Q: What does DFT (PBEsol) give for CoCuAl₂ [P4/mmm, No. 123] (at 2.5 GPa)?
A: The cell parameter a is 2.830 Å, the unit-cell parameter c is 5.931 Å, the density is 6.170 g cm⁻³, the average nearest-neighbor distance is 2.465 Å, the shortest Al nearest-neighbour distance is 2.439 Å and the longest Al–neighbour distance in the first coordination sphere is 2.830 Å.

Experiment gives LaNi2P2 (I4/mmm) a = 4.007, c = 9.632 Å (295 K, X-ray diffraction).
Task: estimate the DFT (PBE) result for LaNi₂P₂ [I4/mmm, No. 139].
Answer: cell parameter a 4.009 Å, unit-cell parameter c 9.651 Å, density 6.812 g cm⁻³ and average nearest-neighbor distance 2.470 Å

Q: What does DFT (PBEsol) give for TiBiFe₂O₆ [R3, No. 146] (+1.5% biaxial strain in the (0001) plane)?
A: The cell parameter a is 5.349 Å, the unit-cell parameter c is 13.80 Å, the density is 6.770 g cm⁻³, the average nearest-neighbor distance is 1.996 Å, the shortest Bi nearest-neighbour distance is 2.290 Å and the longest Bi–neighbour distance in the first coordination sphere is 2.455 Å.

Task: estimate the DFT (PBEsol) result for Pt4Ni4Ge3Si5 [Pm] (+1.2% uniaxial strain along [010]).
Answer: cell parameter a 5.388 Å, lattice parameter b 3.542 Å, unit-cell parameter c 11.67 Å, density 10.24 g cm⁻³, average nearest-neighbor distance 2.358 Å and shortest Ni nearest-neighbour distance 2.297 Å

Q: What does DFT (PBEsol) give for CoZnO₃ [R-3, No. 148]?
A: The cell parameter a is 4.884 Å, the unit-cell parameter c is 13.51 Å, the density is 6.150 g cm⁻³, the average nearest-neighbor distance is 1.878 Å, the shortest O nearest-neighbour distance is 1.855 Å and the longest O–neighbour distance in the first coordination sphere is 1.967 Å.

Q: What does DFT (PBE) give for InGaP2 [P3m1] (+0.8% biaxial strain in the (0001) plane)?
A: The cell parameter a is 4.074 Å, the unit-cell parameter c is 6.654 Å, the density is 4.280 g cm⁻³, the average nearest-neighbor distance is 2.445 Å, the shortest P nearest-neighbour distance is 2.390 Å and the longest P–neighbour distance in the first coordination sphere is 2.582 Å.

Task: estimate the DFT-LDA result for BaTaNb₂O₆ [Cm, No. 8].
Answer: cell parameter a 7.305 Å, lattice parameter b 11.79 Å, unit-cell parameter c 2.944 Å, density 7.857 g cm⁻³, average nearest-neighbor distance 2.058 Å and lattice angle β of the conventional cell 90.12 degrees

Task: estimate the DFT (PBEsol) result for AuBiSe2 [P3m1].
Answer: cell parameter a 4.315 Å, unit-cell parameter c 7.110 Å, density 8.167 g cm⁻³ and average nearest-neighbor distance 2.697 Å

Q: What does PBE+D3(BJ) give for InGa₅Al₂Se₈ [P3m1, No. 156] (-3% biaxial strain in the (0001) plane)?
A: The cell parameter a is 3.681 Å, the unit-cell parameter c is 32.81 Å, the density is 4.957 g cm⁻³, the average nearest-neighbor distance is 2.468 Å, the shortest Ga nearest-neighbour distance is 2.448 Å and the longest Ga–neighbour distance in the first coordination sphere is 2.606 Å.

Task: estimate the PBE+D3(BJ) result for Al₄Se₃Te₃ [P2/m, No. 10] (+0.75% biaxial strain in the (001) plane).
Answer: cell parameter a 6.660 Å, lattice parameter b 3.850 Å, unit-cell parameter c 9.515 Å, density 5.056 g cm⁻³, average nearest-neighbor distance 2.595 Å and shortest Te nearest-neighbour distance 2.650 Å

Measurements on unstrained Ge3N4 (P63/m) find a = 8.038, c = 3.074 Å (powder). Measurements on unstrained Ge3N4 (hexagonal) find a density of 5.25 g/cm³ (powder, 298 K).
Task: estimate the DFT (PBEsol) result for β-germanium nitride (-0.5% biaxial strain in the (0001) plane).
Answer: cell parameter a 8.016 Å, unit-cell parameter c 3.092 Å, density 5.287 g cm⁻³, average nearest-neighbor distance 1.832 Å, shortest Ge nearest-neighbour distance 1.829 Å and longest Ge–neighbour distance in the first coordination sphere 1.844 Å

Q: What does DFT (PBE) give for FeMnNi [Fmm2, No. 42]?
A: The cell parameter a is 3.496 Å, the lattice parameter b is 3.574 Å, the unit-cell parameter c is 10.61 Å, the density is 8.489 g cm⁻³, the average nearest-neighbor distance is 2.469 Å and the shortest Fe nearest-neighbour distance is 2.454 Å.

Q: What does r2SCAN meta-GGA give for Ti₄Co₇Ge₃Si₃ [R3m, No. 160]?
A: The cell parameter a is 10.62 Å, the unit-cell parameter c is 6.518 Å, the density is 7.090 g cm⁻³, the average nearest-neighbor distance is 2.379 Å, the shortest Co nearest-neighbour distance is 2.281 Å and the longest Co–neighbour distance in the first coordination sphere is 2.698 Å.

Q: What does PBE+D3(BJ) give for LiInO2 [P4/nmm] (-0.75% biaxial strain in the (001) plane)?
A: The cell parameter a is 3.299 Å, the unit-cell parameter c is 8.408 Å, the density is 5.580 g cm⁻³, the average nearest-neighbor distance is 1.985 Å, the shortest In nearest-neighbour distance is 1.975 Å and the longest In–neighbour distance in the first coordination sphere is 2.368 Å.

Task: estimate the r2SCAN meta-GGA result for In₄Al₂As₅Sb [Cm, No. 8].
Answer: cell parameter a 22.19 Å, lattice parameter b 4.269 Å, unit-cell parameter c 7.398 Å, density 5.075 g cm⁻³, average nearest-neighbor distance 2.562 Å and lattice angle β of the conventional cell 109.5 degrees

Experimentally, SrCeO3 (monoclinic perovskite) has a density of 5.765 g/cm³ (theoretical density).
Task: estimate the DFT (PBE) result for SrCeO3 [P3m1].
Answer: cell parameter a 3.862 Å, unit-cell parameter c 6.084 Å, density 5.827 g cm⁻³, average nearest-neighbor distance 2.309 Å, shortest Sr nearest-neighbour distance 2.411 Å and longest Sr–neighbour distance in the first coordination sphere 2.834 Å